Nb5Ru (P4/mmm) | OFR2 | volume 16.9 Å³/atom
Sr2IrZn (R3m) | DFT-HSE06 | density of states within about 0.2 eV of the Fermi level 0.598 states/eV per atom
ZrTiZnIn (P4mm) | PBEsol+DMFT | largest lasting moment of a d shell in the paramagnet 0.486 μB | largest instantaneous moment of a d shell 1.752 μB | mass enhancement of the quasiparticles 1.294
BaRhIrGa2 (I-4m2) | DFT-PBEsol | Poisson's ratio (Hill average) 0.266 | longitudinal speed of sound in a polycrystal 3.715 km/s | transverse speed of sound in a polycrystal 2.098 km/s | elastic Debye temperature 256.8 K
As4Se3 (R-3m) | DFT (LDA) (remark: doubtful: it relaxed to a cell whose proportions differ from the given one's by over 8%) | volume 21.2 Å³/atom
GaAl2P3 (P3m1), [0001] axis strained uniaxially by -2.4% | DFT-HSE06 | calculated smallest direct gap 2.741 eV
Ti4S5O (C2) | DFT-r2SCAN | energy of formation -1.76 eV/atom
HfCrSi2C4 (P3m1), lattice fixed to that of HfTaSi2C4 | DFT-PBEsol | calculated band gap 0.00 eV
SrAg4Sb2 (R-3m), [11-20] axis strained uniaxially by +1% | DFT-PBEsol | volume 22.5 Å³/atom; vs lab value: unstrained SrAg4Sb2 (R-3m): volume = 23.19 Å³/atom (295 K, diffraction)
L12 TiCo3 (Pm-3m) | PBEsol+DMFT | largest lasting moment of a d shell in the paramagnet 0.368 μB | largest instantaneous moment of a d shell 1.615 μB | mass enhancement of the quasiparticles 1.694
rhombohedral BiFeO3, +1% isotropic strain within the (10-10) plane | DFT (LDA) | largest spin moment on one atom 3.846 μB; vs lab value: unstrained BiFeO3 (rhombohedrally distorted perovskite, R3c): ordered moment = 4.11 μB (single crystal, for Fe)
Cu3BiSe4 (P-43m) | PET-OMat-S (machine-learned potential) | lowest optical phonon at the zone centre (negative if imaginary) 40.33 cm⁻¹